{"formula": "Ga3AlNP3", "sg": "Amm2, #38", "xc": "SevenNet-0 (machine-learned potential)", "formation energy from the elements [eV per atom]": -0.4}
{"formula": "CsKPdSe2", "sg": "Imm2, #44", "xc": "hybrid DFT (HSE06)", "theoretical band-gap energy [eV]": 1.7}
{"formula": "CrTe2", "sg": "Pnnm, #58", "xc": "hybrid DFT (HSE06)", "remark": "not the ground state", "magnetization M [μB/atom]": 0.0, "observed": "CrTe2 (P-3m1): saturation moment per atom = 0.7 μB (magnetisation)"}
{"formula": "PdPt2AgO6", "sg": "Cmmm, #65", "case": "under biaxial strain of +2.4% in the (001) plane", "xc": "PET-MAD-S 1.6 (machine-learned potential)", "mean atomic volume [Å^3/atom]": 12}
{"formula": "La3Rh2NiSn3", "sg": "P-62m, #189", "xc": "DFT (PBEsol)", "density of states within about 0.2 eV of the Fermi energy [states/eV per atom]": 0.584, "shear modulus (VRH average) [GPa]": 43.85, "aggregate Young's modulus Y (VRH) [GPa]": 114.9, "C11 [GPa]": 148.7, "C12 [GPa]": 70.98, "C13 [GPa]": 77.88}
{"formula": "InAl5As4P2", "sg": "P3m1", "case": "at 6 GPa", "xc": "hybrid DFT (HSE06)", "a-axis length [angstrom]": 3.916, "unit-cell edge length c [angstrom]": 19.33, "crystal density [g/cm3]": 3.954, "average nearest-neighbor distance [angstrom]": 2.380, "smallest first-neighbour distance of arsenic [angstrom]": 2.398, "maximum first-shell bond length around arsenic [angstrom]": 2.570}
{"formula": "CrNi5Cu2", "sg": "I4/mmm, #139", "xc": "DFT (PBEsol)", "shear sound speed (polycrystalline) [km/s]": 3.239, "Debye temperature from elastic wave velocities [K]": 489.7}
{"formula": "CsY2H7", "sg": "Cmmm, #65", "xc": "SevenNet-l3i5 (machine-learned potential)", "remark": "without LO-TO splitting", "highest Γ-point phonon frequency [1/cm]": 1429}
{"formula": "PuGa", "sg": "I4/mmm, #139", "case": "+2.25% [110] uniaxial strain", "xc": "rMS-RPBEl", "density of states within about 0.2 eV of the Fermi energy [states/eV per atom]": 2.279, "spin polarization near the Fermi level [%]": 78.25, "largest on-site spin moment [Bohr magnetons]": 5.327}
{"formula": "2H-NbSe2", "xc": "PBEsol+DMFT", "maximum dynamically screened moment of a d shell in the paramagnetic state [Bohr magnetons]": 0.281, "max. instantaneous d moment [Bohr magnetons]": 1.712}
{"formula": "Zr3Ti3C2N4", "sg": "Pmm2", "case": "+2.4% uniaxial strain along [010]", "xc": "PET-OMAD-S (machine-learned potential)", "E_strain [meV/atom]": 8.366, "uniaxial tensile stress (negative in compression) [GPa]": 9.856}
{"formula": "RuAl2", "sg": "Fddd", "case": "+1% biaxial strain in the (001) plane", "xc": "PBEsol+DMFT", "maximum dynamically screened moment of a d shell in the paramagnetic state [Bohr magnetons]": 0.047, "max. instantaneous d moment [Bohr magnetons]": 1.408}
{"formula": "Cs2NbI6", "sg": "Fm-3m, #225", "case": "under biaxial strain of +1.2% in the (110) plane", "xc": "PBEsol+DMFT", "maximum dynamically screened moment of a d shell in the paramagnetic state [Bohr magnetons]": 1.005, "max. instantaneous d moment [Bohr magnetons]": 1.751}
{"formula": "InAl2N2P", "sg": "P3m1, #156", "xc": "DFT (r2SCAN)", "formation energy from the elements [eV per atom]": -0.6}
{"formula": "Hf5In2N3", "sg": "R-3m, #166", "xc": "PET-OMat-S (machine-learned potential)", "shear modulus (VRH average) [GPa]": 88.43, "aggregate Young's modulus Y (VRH) [GPa]": 222.6, "C11 [GPa]": 279.6, "C12 [GPa]": 90.45, "C13 [GPa]": 103.8, "C33 [GPa]": 230.7}
{"formula": "Zr5C4", "sg": "R-3m, #166", "xc": "DFT (r2SCAN)", "mean atomic volume [Å^3/atom]": 15}